Crystal; Symmetry; Case; Theory; Atomic volume [Å³ per atom]; measured
Ca₂Al₃; Immm; -; GGA-PBEsol; 24; -
Cu₂GaAl₂; P3̄m1; -; SevenNet-l3i5 (machine-learned potential); 15; -
MgCdSSe; Pmm2; 1.5 GPa; r²SCAN; 25; -
TaNb₂Al₉; Fmmm; -; r²SCAN; 16; -
Cd₄Zn₂Se₂Te₃S; P1; -1% (100) biaxial strain; r²SCAN; 29; -
Be₂Hg₂ZnS₅; I4̄m2; -; LDA; 19; -
ilmenite-type CaSnO₃; -; +2% (0001) biaxial strain; PET-OMAD-S (machine-learned potential); 14; unstrained CaSnO3 (R-3): volume 13.29 Å³/atom (diffraction)
YRu₂GeSi; I4mm; +2% (001) biaxial strain; PET-OMat-S (machine-learned potential); 18; -
Ta₃Nb₅Mo₄; I4/mmm; -; HSE; 17; -
Ta3V2; Fmmm; -; r²SCAN; 16; -
Fe3Al; Fm-3m; +3.6% biaxial strain in the (111) plane; LDA; 12; -
cubic perovskite SrFeO₃; -; uniaxial strain ∥ [001]: +3%; LDA+U; 11; -
Ta₃Ag; Cmmm; -; PET-OMat-S (machine-learned potential); 18; -
PtS₂; P6₃mc; -; LDA; 18; PtS2 (P-3m1): volume 18.26 Å³/atom (diffraction)
AuScS₂; R3̄m; -; LDA; 21; -
Mo₂WSe₆; Cm; 1 GPa; r2SCAN+D3(BJ); 20; -